| Crystal | Space group | Case | observed | Method | Result |
|---|---|---|---|---|---|
| Au4InGa | C2 | - | - | DFT (LDA) | electronic density of states near the Fermi level (within about 0.2 eV) 0.292 states/eV per atom |
| CuBiTeSe | Pmc21 | - | - | DFT-PBEsol | atomic volume 26.9 Å³/atom |
| InB₅As₆ | Amm2 | at 3 GPa | - | rev-vdW-DF2 | maximum first-shell bond length around arsenic 2.082 Å; volume change -8.480 % |
| WN | P6₃mc | started as wurtzite | WN (P-6m2): volume = 10.23 Å³/atom (diffraction) | DFT-PBEsol | atomic volume 11.5 Å³/atom |